| formula | space group | case | functional | volume [Å³ per atom] | measured |
|---|---|---|---|---|---|
| ZrVN2 | Pmmn, no. 59 | - | PET-OMat-S (machine-learned potential) | 10.4 | - |
| SrCaZr2O6 | P4/mmm, no. 123 | - | PBE | 14.4 | - |
| RhNiCu | I4mm, no. 107 | - | SCAN | 11.9 | - |
| LiNa2CuSe2 | P-6m2, no. 187 | biaxially strained by -1% in the (0001) plane | r2SCAN | 19.7 | - |
| SiC | P63/mmc | - | PBEsol | 8.4 | SiC (R3m): volume 10.33 Å³/atom (diffraction) |
| Ru2Cu | P4/mmm, no. 123 | - | PBEsol | 14.9 | - |
| Hf3NbN4 | C2/c, no. 15 | - | PET-MAD-S 1.6 (machine-learned potential) | 11.5 | - |
| LiAlTe2 | R3m, no. 160 | - | PBE+D3(BJ) | 28.4 | - |